Compound; Symmetry; System; experiment; Theory; Volume [Å³ per atom]
BaDy2Te4; Pnma, #62; -; volume = 35.06 Å³/atom (diffraction); r²SCAN; 35.8
L12 NbRu3; -; -; -; r²SCAN; 14.5
PrPdPb; P-62m; -; -; r²SCAN; 24.4
Zr30PtSn18Si5; R-3m, #166; -; -; r²SCAN; 21.3
Ba2LaAg5Se6; C2/m; -; -; r2SCAN+rVV10; 25.9
MnCo; R-3m, #166; ISPIN = 1; -; r²SCAN; 10.2
Ag2BeSnTe4; I-4, #82; -; -; r2SCAN+rVV10; 29.8
Ca3Ga2Si3O12; Ia-3d, #230; -; volume = 10.85 Å³/atom (diffraction); r2SCAN+rVV10; 10.7